* CdMg3S3Se (R3m): r²SCAN (remark: without LO-TO splitting) top optical phonon 383 cm⁻¹
* BaHg2 (Imma), in the BaIn2 lattice: HSE06 (remark: without LO-TO splitting) top optical phonon 96 cm⁻¹
* GaAl3AsSb3 (P3m1): LDA (remark: without LO-TO splitting) top optical phonon 358 cm⁻¹
* In2PbBr2I2 (C2/m), under biaxial strain of +0.8% in the (100) plane: PBEsol (remark: without LO-TO splitting) top optical phonon 115 cm⁻¹
* anti-CdI2-type dititanium oxide, under uniaxial strain of -2% in the [1-100] direction: r²SCAN (remark: without LO-TO splitting) top optical phonon 505 cm⁻¹
* Rh4Sn3Pb5 (P-43m): r²SCAN (remark: without LO-TO splitting) top optical phonon 153 cm⁻¹
* ZnPdAu6 (I4/mmm): HSE06 (remark: without LO-TO splitting) top optical phonon 170 cm⁻¹
* Hf3TiIr4 (Imm2): PBEsol (remark: without LO-TO splitting) top optical phonon 240 cm⁻¹
* Ba2ZnO3 (Pnma): r²SCAN (remark: without LO-TO splitting) top optical phonon 495 cm⁻¹
* Sc3AlSi2 (Immm), +1.12% shear, axes [100] and [010]: r²SCAN (remark: without LO-TO splitting) top optical phonon 376 cm⁻¹
* diiron silicide (Fe2Si) (P-3m1), +1.5% shear, axes [0001] and [11-20]: CHGNet 0.3.0 (machine-learned potential) (remark: without LO-TO splitting) top optical phonon 267 cm⁻¹
* BiInO2S (P4mm): r2SCAN+D3(BJ) (remark: without LO-TO splitting) top optical phonon 541 cm⁻¹
* ScRuCo2C (P4/mmm), -1% biaxial strain in the (001) plane: r²SCAN (remark: without LO-TO splitting) top optical phonon 582 cm⁻¹
* AlSn3Cu2 (Fmm2), under uniaxial strain of -3.6% in the [010] direction: MACE-MPA-0 (machine-learned potential) (remark: without LO-TO splitting) top optical phonon 154 cm⁻¹
* HfZr2GeO8 (Cmm2): r²SCAN (remark: without LO-TO splitting) top optical phonon 799 cm⁻¹
* PtNi (R-3m), under biaxial strain of +0.5% in the (11-20) plane: PBEsol (remark: without LO-TO splitting) top optical phonon 255 cm⁻¹
* SrCu2O2 (I41/amd), under uniaxial strain of +1.6% in the [110] direction: r²SCAN (remark: without LO-TO splitting) top optical phonon 608 cm⁻¹
* half-Heusler lithium zinc antimonide: AM05 (remark: without LO-TO splitting) top optical phonon 286 cm⁻¹
* SrMg3SnN4 (Cm): r²SCAN (remark: without LO-TO splitting) top optical phonon 714 cm⁻¹
* Sc2Co3Pt (R-3m): SevenNet-l3i5 (machine-learned potential) (remark: without LO-TO splitting) top optical phonon 288 cm⁻¹
* CaScZn4 (Pmmm), under biaxial strain of +1% in the (001) plane: PET-MAD-S 1.6 (machine-learned potential) (remark: without LO-TO splitting) top optical phonon 220 cm⁻¹
* SrIrGe2 (R-3m), under biaxial strain of +1.5% in the (0001) plane: PET-OMAD-S (machine-learned potential) (remark: without LO-TO splitting) top optical phonon 183 cm⁻¹
* strontium hexafluoroplumbate (SrPbF6) (R-3): r²SCAN (remark: without LO-TO splitting) top optical phonon 520 cm⁻¹
* K2InCl5 (C2): CAM-B3LYP+SOC (remark: without LO-TO splitting) top optical phonon 299 cm⁻¹
* BaAl2Sn3 (P6/mmm): SevenNet-0 (machine-learned potential) (remark: without LO-TO splitting) top optical phonon 214 cm⁻¹
* chromium monocarbide (CrC) (Fm-3m), under biaxial strain of -0.8% in the (110) plane: PET-OMat-S (machine-learned potential) (remark: without LO-TO splitting) top optical phonon 450 cm⁻¹
* Sr2ZnAs2 (P3m1): vdW-DF-cx (remark: without LO-TO splitting) top optical phonon 192 cm⁻¹
* Al4NPAs2 (P-42m): PET-MAD-S 1.6 (machine-learned potential) (remark: without LO-TO splitting) top optical phonon 507 cm⁻¹
* vanadium disulfide (VS2) (R3m), [1-100] axis strained by -3.6%, remaining dimensions unchanged: rVV10 (remark: without LO-TO splitting) top optical phonon 408 cm⁻¹ [measured: unstrained VS2 (P-3m1): highest zone-centre phonon = 390 cm⁻¹ (powder, 5 K, far-infrared absorption in a CsI pellet)]
* Pb3TeO4I2 (Amm2): PBEsol (remark: without LO-TO splitting) top optical phonon 560 cm⁻¹
* CaZn4SeTe4 (Imm2): r²SCAN (remark: without LO-TO splitting) top optical phonon 253 cm⁻¹
* Al4AsSb3 (Amm2): r²SCAN (remark: without LO-TO splitting) top optical phonon 356 cm⁻¹